Simulation summary

Calculations on Cd3ZnSe4 [Pm] (+0.8% uniaxial strain along [100]) with HSE06@PBE yield a calculated E_g (direct) of 1.467 eV. Calculations on chloromagnesite (MgCl2) with GW (G0W0 from PBE) yield a calculated E_g (direct) of 8.140 eV. Experiment gives it a band gap of 7.5 eV (estimated from Cl K X-ray emission and absorption spectra). With PBE, we obtain for monoclinic ordered ScMg0.5Cd0.5InO4 [Pm, no. 6] a calculated E_g (direct) of 1.830 eV. Calculations on LiBaGaP2 [I-4m2] with WC yield a calculated E_g (direct) of 0.402 eV. With HSE06@PBE, we obtain for a freestanding sheet of SnPtSe4 a calculated E_g (direct) of 1.863 eV. Calculations on elpasolite Cs2LiYCl6 [Fm-3m] with optB88-vdW yield a calculated E_g (direct) of 4.823 eV. Experimentally, Cs2LiYCl6 (Fm-3m) has a band gap of 7.5 eV (estimate from optical spectroscopy). Calculations on a freestanding sheet of As2Se3 with HSE06@PBE yield a calculated E_g (direct) of 2.408 eV. With HSE06@PBE, we obtain for tetragonal ordered Hf0.5Zr0.5Ge0.5Si0.5O4 [I-4, no. 82] (+2.25% uniaxial deformation along [100]) a calculated E_g (direct) of 6.142 eV.